Calculated properties

CaMg₄ZnP₄ in P3m1, trigonal by r2SCAN+rVV10 → lowest optical phonon frequency at Γ 84 1/cm, highest zone-centre vibrational frequency including the LO shift 412 1/cm
HgS in Pnma, orthorhombic by r2SCAN+rVV10 → lowest optical phonon frequency at Γ 28 1/cm, highest zone-centre vibrational frequency including the LO shift 364 1/cm
Li₃BN₂ in C2/m, monoclinic by r2SCAN+rVV10 → lowest optical phonon frequency at Γ 88 1/cm, highest zone-centre vibrational frequency including the LO shift 1838 1/cm
CsGeI3 in R3m by r2SCAN+rVV10 → lowest optical phonon frequency at Γ 32 1/cm, highest zone-centre vibrational frequency including the LO shift 169 1/cm
MnO2 in Pa-3 by r2SCAN+U → lowest optical phonon frequency at Γ 123 1/cm, maximum zone-center phonon frequency without the nonanalytic correction 804 1/cm [expt.: MnO2 (lambda, delithiated spinel, Fd-3m): highest zone-centre phonon 640 cm⁻¹ (powder, ex situ Raman mapping)]
alpha-KNO₃ by r2SCAN+rVV10 → lowest optical phonon frequency at Γ 53 1/cm, maximum zone-center phonon frequency without the nonanalytic correction 1474 1/cm
CaCu2S2 in I41/amd by lattice dynamics at Γ (perturbation theory in HSE06, with r2SCAN's k-mesh correction) → lowest optical phonon frequency at Γ 32 1/cm, maximum zone-center phonon frequency without the nonanalytic correction 403 1/cm
NaBC in P63/mmc by r2SCAN+rVV10 → lowest optical phonon frequency at Γ 165 1/cm, highest zone-centre vibrational frequency including the LO shift 1166 1/cm
BiCl₃ in Pnma, orthorhombic by r2SCAN+D4 → lowest optical phonon frequency at Γ 23 1/cm, highest zone-centre vibrational frequency including the LO shift 317 1/cm
Zr₄PtSi₄ in C2/m, monoclinic by r2SCAN → lowest optical phonon frequency at Γ 105 1/cm, maximum zone-center phonon frequency without the nonanalytic correction 425 1/cm
TlNO₃ in Pnma, orthorhombic by r2SCAN+rVV10 → lowest optical phonon frequency at Γ 30 1/cm, highest zone-centre vibrational frequency including the LO shift 1437 1/cm
RbCdCl₃ in P4/mmm, tetragonal by r2SCAN+rVV10 → lowest optical phonon frequency at Γ -10 1/cm, highest zone-centre vibrational frequency including the LO shift 328 1/cm
CoO(OH) in Pmn2₁, orthorhombic by r2SCAN+rVV10 → lowest optical phonon frequency at Γ 267 1/cm, highest zone-centre vibrational frequency including the LO shift 1851 1/cm